compound  symmetry  system  method  remark  result  experimental value
Pt2IrAg  Pmmm  -  DFT-PBEsol  -  atomic volume 15.1 Å3/atom  -
TeS2  C2  under biaxial strain of +1.2% in the (100) plane  GW (G0W0 from r2SCAN)  -  calculated band gap E_g 1.83 eV  -
alpha-As2Se3  -  -2% [001] uniaxial strain  DFT (LDA)  doubtful: it relaxed to a cell whose proportions differ from the given one's by over 8%  elastic strain energy 2.631 meV atom⁻¹; stress along the uniaxial loading direction (positive for tension) -1.836 GPa  -
LaYMo2N6  Amm2  under biaxial strain of -2.25% in the (010) plane  DFT-r2SCAN  -  atomic volume 14.0 Å3/atom  -
IrRhCdGa  F-43m  -  PBEsol+DMFT  -  calculated band gap E_g 0.00 eV  -
Mg3Zn2S3Se2  R3m  -  DFT-HSE06  -  calculated E_g^dir 3.169 eV  -
Rb2Mg2SbBi  P4mm  -  PET-OMat-S (machine-learned potential)  -  Voigt–Reuss–Hill shear modulus 11.96 GPa; isotropic Young's modulus in the Voigt–Reuss–Hill (VRH) scheme 29.48 GPa; C11 42.75 GPa; C12 8.82 GPa; C13 10.60 GPa; C33 24.59 GPa  -
MgZn2O3  I-4m2  under biaxial strain of -0.75% in the (110) plane  HSE12s  -  calculated band gap E_g 3.57 eV  MgZn2O3 (alloy, P63mc): band gap 3.99 eV (film, optical transmission)
ZrSi3C4  P-4m2  -  GLLB-SC  -  CBM effective mass 0.40 mₑ  -
Si3Ge7  R3m  under biaxial strain of +1% in the (0001) plane  Tersoff (force field)  -  softest optical mode frequency at q = 0 (negative if unstable) 63.48 cm-1  -
ScMo2Al4  I4/mmm  -  WC  -  DOS within ~0.2 eV of E_F 0.505 states/eV per atom  -
RhCu  P4/nmm  -  r2SCAN+SOC  doubtful: it includes the strain energy of another functional's geometry  formation energy from the elements 0.04 eV/atom  -
Hg4SeTe3  Pmm2  -  PET-MAD-S 1.6+D3(BJ) (machine-learned potential)  -  atomic volume 33.4 Å3/atom  -
In2Ga4PAs5  Pmm2  -2.4% [001] uniaxial strain  SevenNet-l3i5+D3(BJ) (machine-learned potential)  -  elastic strain energy 2.372 meV atom⁻¹; stress along the uniaxial loading direction (positive for tension) -1.266 GPa  -
Nb2Mo2SSe7  P3m1  -  DFT-PBEsol  doubtful: it includes the strain energy of another functional's geometry  formation energy from the elements -0.78 eV/atom  -
In3Te4  R-3m  +0.75% uniaxial strain along [1-100]  r2SCAN+D3(BJ)  -  calculated band gap E_g 0.00 eV  -